Within DFT-PBEsol, galena (lead sulfide) is found to have an average volume per atom of 26.1 Å³ per atom. When it is measured, the volume is 25.98 Å³/atom (200 K, diffraction).